Simulation summary

compound & symmetry & system & experimental value & method & remark & result \\
\hline
(010) HfWO$_4$ surface & Cmmm, orthorhombic & 10.4 Å thick film & - & DFT-LDA & - & work function φ 3.9 eV \\
YCuZnP$_2$ & P3m1, trigonal & neutral phosphorus vacancy (next to 1 Cu and 3 Zn), calculated in a cell of 30 atoms & - & DFT-LDA & doubtful & net spin magnetisation per cell 0.011 μB; largest atomic spin magnetic moment 0.001 μB \\
(001) B1 scandium monosulfide surface & - & 7.7 Å thick film & - & DFT (r2SCAN) & - & work function φ 2.7 eV \\
(10$\bar{1}$0) wurtzite zinc sulfide surface & - & 6.6 Å thick film & ZnS (phase not stated): ionisation energy 7.5 eV & optB86b-vdW & - & VBM depth below vacuum 6.1 eV \\
W$_2$MoC$_3$ & Cm, monoclinic & - & - & DFT (r2SCAN) & - & formation energy -0.2 eV/atom \\
NiAgCu2 & I-4m2 & (100) surface, 7.4 Å film & - & DFT (PBEsol) & - & specific surface energy 1.7 J/m^2 \\
HfIr$_3$ & - & slab cut parallel to the (111) plane, approximately 9 Å thick, with Ta on the outermost Hf sites & - & revPBE & - & work function φ 4.6 eV \\
CdZnSSe & Cm & - & Cd0.5Zn0.5S0.5Se0.5 (wurtzite, P63mc): band gap 2.43 eV (film, 300 K, optical transmission) & DFT (PBE) & - & calculated largest eigenvalue gap in the neighborhood of the Fermi level 0.989 eV; calculated occupied-unoccupied gap 0.989 eV \\
W$_2$Re$_2$S$_4$Te$_3$Se & Pm, monoclinic & - & - & vdW-DF & - & net magnetic moment μ 0.0 Bohr magnetons per atom \\
ordered Ge$_{0.75}$Si$_{0.25}$O$_2$ & C2/m, monoclinic & gallium replacing silicon, 1 in every 4 substituted & - & DFT (r2SCAN) & - & lattice constant a 8.757 Å; unit cell dimension b 5.677 Å; c lattice constant 4.379 Å; average distance from the impurity site to the 6 nearest atoms 1.938 Å; atomic volume change ΔΩ/Ω$_0$ 1.818 % \\
(100) Cd$_2$HgF$_6$ surface & Immm, orthorhombic & 5.8 Å thick film & - & PBE+D3 & - & calculated minimum direct energy gap 2.276 eV \\
(11$\bar{2}$0) rhombohedral bismuth surface & R$\bar{3}$m, rhombohedral & 4.6 Å thick film & Bi (R-3m): work function 4.22 eV (relatively uncertain, photoemission) & DFT (PBE) & - & work function φ 4.0 eV \\
Ga$_3$Te$_2$Se & Cm, monoclinic & nanosheet, 1-layer & - & DFT-LDA & doubtful: it includes the strain energy of another functional's geometry & formation energy -0.3 eV/atom \\
(11$\bar{2}$0) MgS$_2$ surface & R$\bar{3}$m, rhombohedral & 9.8 Å thick film & - & DFT (PBEsol) & - & electron affinity 4.0 eV \\
Zr$_3$CN & R$\bar{3}$, rhombohedral & - & - & DFT (PBEsol) & without LO-TO splitting & highest phonon wavenumber at q = 0 (without LO–TO splitting) 574 cm-1 \\
aluminum nitride (AlN) & - & neutral hydrogen in an interstitial position, N-rich limit, 36-atom supercell & - & RPBE & doubtful: it includes the strain energy of another functional's geometry & defect formation enthalpy ΔH$_f$ 2.9 eV \\